First-principles data

According to DFT-LDA, K₂PtS₂ [Cmc2₁, #36] (remark: doubtful: it includes the strain energy of another functional's geometry) has a ΔE_f of -1.04 eV per atom. According to r2SCAN-L, antiperovskite SnY₃C has a cell volume per atom of 23.2 Å³ per atom. At the r²SCAN level, MgCd₂ZnO₄ [Pm, #6] shows a harmonic average of the effective mass of holes over crystal directions of 0.619 m_0. According to r2SCAN+D3(BJ), Au₂CS₃ [P2₁/m, #11] has a cell volume per atom of 20.5 Å³ per atom. At the r²SCAN level, GeSi₅C₅Sn [P3m1, #156] (at 20 GPa) shows a cell volume per atom of 11.4 Å³ per atom. At the r²SCAN level, Ta₂Zr [C2/m, #12] shows a cell volume per atom of 19.8 Å³ per atom. At the HSE level, Pd2Cl5F3 [Cm] shows a calculated E_g of 1.52 eV. According to Stillinger-Weber (force field), HgZn₄Se₂Te₃ [R3m, #160] has a cell volume per atom of 26.9 Å³ per atom. According to r²SCAN, Ir [R3̄m, #166] has a DOS within ~0.2 eV of E_F of 1.019 states/eV per atom and a Fermi velocity averaged over the Fermi surface of 5.592 10⁵ m/s. According to HSE06+D3(BJ), NiAs-type BeS (remark: doubtful: it includes the strain energy of another functional's geometry) has an energy relative to wurtzite of 492.9 meV/atom. At the optB86b-vdW level, Ru₂Pt₃ [R3̄m, #166] (+1.6% biaxial strain in the (0001) plane) shows a DOS within ~0.2 eV of E_F of 1.140 states/eV per atom. At the HLE17 level, NaIrTe2 [R3m] shows an average electron effective mass of 0.26 m_0. According to HSE06+D3(BJ), cinnabar-type HgO (+4.5% biaxial strain in the (11-20) plane) has a calculated E_g (direct) of 3.022 eV, a strain-induced change in total energy of 12.45 meV/atom and a mean in-plane stress σ_∥ (positive = tensile) of 2.549 GPa. At the HSE level, CsFeF₆ [R3̄m, #166] (remark: doubtful: two programs disagree under PBEsol) shows an average distance from each atom to its closest neighbor of 1.925 Å and an average of the 6 shortest interatomic distances from the Fe site of 1.743 Å. At the r2SCAN+rVV10 level, Mo2S3Te [Pm] shows a calculated E_g of 0.83 eV. According to DFT-LDA, Ti2MoSi [P42/mmc] (remark: doubtful: it includes the strain energy of another functional's geometry) has a ΔE_f of -0.50 eV per atom. At the DD-r2SCANH level, YCd₂AsO₆ [R3, #146] shows a calculated E_g of 4.48 eV. At the GGA-PBEsol level, CaAgInSe₃ [Cm, #8] shows a calculated E_g of 0.36 eV. At the HSE level, BaRuFeS6 [P-6m2] (remark: without LO-TO splitting) shows a highest optical phonon frequency at Γ of 443 cm^-1. At the PET-OMat-S+D3(BJ) (machine-learned potential) level, InAlP₂ [P3m1, #156] (at 4 GPa) shows a cell volume per atom of 21.7 Å³ per atom. According to r²SCAN, wurtzite CdS [P6₃mc, #186] (-1% uniaxial strain along [0001]) (remark: without LO-TO splitting) has a highest optical phonon frequency at Γ of 297 cm^-1. Measurements on CdS (F-43m) find a highest zone-centre phonon of 246 cm⁻¹ (film, 4.1 nm, 100 K, in situ resonant Raman). At the GGA-PBEsol level, Co₃Ag₂Ni₃ [P3m1, #156] shows a transverse acoustic velocity v_T in polycrystalline form of 2.609 km s⁻¹ and a Θ_D (elastic) of 380.2 K. At the optB88-vdW level, SnGeSe₄ [C2/m, #12] (-1.5% biaxial strain in the (100) plane) shows a cell volume per atom of 25.4 Å³ per atom. At the vdW-DF3-opt2 level, MgNi₃S₄ [P4̄3m, #215] (+4.5% shear strain between [001] and [110]) shows a DOS within ~0.2 eV of E_F of 0.859 states/eV per atom, a strain-induced change in total energy of 2.522 meV/atom and a shearing stress of 1.050 GPa.